{"compound": "Nb2O5", "space_group": "P21/m", "system": "sheet, 2 layers", "method": "PBE+D3(BJ)", "cleaving energy [J/m2]": 0.6}
{"compound": "Zn2HgTe3", "space_group": "P3m1", "method": "LDA", "remark": "doubtful: it includes the strain energy of another functional's geometry", "formation energy per atom [eV per atom]": -0.3}
{"compound": "SnO2", "space_group": "P3121", "system": "(10-10) surface, 7.6 Å film", "method": "PBE+D3(BJ)", "specific surface energy [J/m2]": 1.0}
{"compound": "zinc-blende BiGa", "space_group": "F-43m", "method": "GGA-PBEsol", "mean density of states in a window of roughly ±0.4 eV centred on E_F [states/eV per atom]": 0.108}
{"compound": "Al2Ga3InN6", "space_group": "P3m1", "system": "substitutional C impurity at the N site (C_{N}) (site 4 of 6), 5.56% C-doped", "method": "GGA-PBE", "calculated width of the largest electronic gap close to E_F [eV]": 0.567, "calculated ε(lowest unoccupied) − ε(highest occupied) [eV]": 0.000}
{"compound": "MgSiN2", "space_group": "P3m1", "system": "(11-20) facet, 10.8 Å slab", "method": "r²SCAN", "EA [eV]": 2.6}
{"compound": "chalcopyrite GaAgS2", "space_group": "I-42d", "method": "GGA-PBEsol", "average volume per atom [Å^3/atom]": 21, "experiment": "volume 21.30 Å³/atom (diffraction)"}
{"compound": "SnPb2S2Se", "space_group": "P3m1", "system": "(11-20) facet, 6.4 Å slab", "method": "LDA", "EA [eV]": 4.2}
{"compound": "ordered SrHf0.5Ti0.5O3", "space_group": "I4/m", "method": "r²SCAN", "remark": "doubtful", "m_h* (harmonic average over directions) [m0]": 1.749}
{"compound": "W3NbS7Se", "space_group": "Pm", "system": "neutral S vacancy (V_{S}) (site 1 of 7), 24-atom simulation cell", "method": "optB88-vdW", "mean density of states in a window of roughly ±0.4 eV centred on E_F [states/eV per atom]": 0.253}
{"compound": "MoNbS2Se2", "space_group": "Pm", "method": "LDA", "remark": "doubtful: it includes the strain energy of another functional's geometry", "formation energy per atom [eV per atom]": -1.0}
{"compound": "Si4GeC3", "space_group": "P3m1", "method": "GGA-PBE", "mean density of states in a window of roughly ±0.4 eV centred on E_F [states/eV per atom]": 0.216}
{"compound": "Ga2InScO6", "space_group": "Cm", "method": "GGA-PBE", "remark": "doubtful: it includes the strain energy of another functional's geometry", "formation energy per atom [eV per atom]": -2.2}
{"compound": "PtCo2Fe", "space_group": "Pmmm", "system": "neutral Fe-on-Pt antisite defect (Fe_{Pt}), 32-atom simulation cell", "method": "GGA-PBEsol", "mean density of states in a window of roughly ±0.4 eV centred on E_F [states/eV per atom]": 1.133, "DOS spin polarization near E_F [%]": -46.43, "total spin magnetic moment of the cell [μB]": 53.01, "maximum atom-resolved spin moment [μB]": 2.735}
{"compound": "CoSBr", "space_group": "Pmmn", "system": "two-dimensional crystal, 2 ML", "method": "WC", "mean density of states in a window of roughly ±0.2 eV centred on E_F [states/eV per atom]": 0.362}
{"compound": "ordered Zr0.5Ti0.5O2", "space_group": "I-4m2", "system": "(100) facet, 5.8 Å slab", "method": "LDA", "specific surface energy [J/m2]": 1.0}